DFT results

At the DFT (r2SCAN) level, Be1 O3 Sr2 (space group Cmce) shows a density of 4.85 g/cm³, an energy above competing phases of 16 meV/atom and a cohesive energy of 5.61 eV/atom. At the DFT (r2SCAN) level, layered perovskite K2SrTa2O7(001) surface shows an ionization energy of 4.19 eV. According to DFT (r2SCAN), N5 Ti4(100) surface (space group I4/m) has a work function of 4.30 eV. According to hybrid DFT (HSE06), hexagonal perovskite Ba5Ta4O15 has a calculated least direct gap of 4.58 eV and a calculated band gap with spin-orbit coupling of 4.46 eV. When it is measured, the band gap is 4.06 eV (undoped). According to Boltzmann equation in r2SCAN, orthorhombic Cu2ZnGeS4 has a share of the lattice thermal conductivity that is tunnelling between modes at 300 K by the Boltzmann equation in r2SCAN of 2.00 %, a ratio of the best direction's lattice thermal conductivity to the worst's at 300 K by the Boltzmann equation in r2SCAN of 1.21, a lattice thermal conductivity in its worst direction at 300 K by the Boltzmann equation in r2SCAN of 7.66 W/(m K), a mean width of the phonons, as a share of their frequency, at 300 K by the Boltzmann equation in r2SCAN of 2.60 % and a mean lattice thermal conductivity at 300 K by the Boltzmann equation in r2SCAN of 8.58 W/(m K). At the r2SCAN+rVV10 level, Cs2 Se4 Zn1 Zr1 (space group Fddd) shows a shear modulus of 7 GPa and a Young's modulus of 18 GPa. According to Boltzmann equation in r2SCAN, Be4 Li1 P3 (space group R-3m) has a mean width of the phonons, as a share of their frequency, in r2SCAN at 300 K of 12.7 %. At the DFT (r2SCAN) level, the (101) surface of La2InO (space group Cmcm) shows a surface energy of 0.71 J/m2. At the r2SCAN, for the best-conducting or the mean polarisation level, N3 Ti2 Zr2 (space group C2/m) (remark: above a zero of ε1 at 1.21 eV that is too damped to count) shows an energy of the lowest plasmon for the best-conducting or the mean polarisation of 15.14 eV. According to hybrid DFT (HSE06), SrBiO2Cl (space group Cmcm) has a calculated band gap of 4.50 eV. In the lab, SrBiO2Cl (Cmcm) shows a band gap of 3.5 eV (powder). According to DFT (r2SCAN), Ca2 O7 Ta2 (space group C2/m) has a formation energy of -3.27 eV/atom. According to r2SCAN+rVV10, half-Heusler YPdSb has a net magnetic moment of 0.00 μB/atom.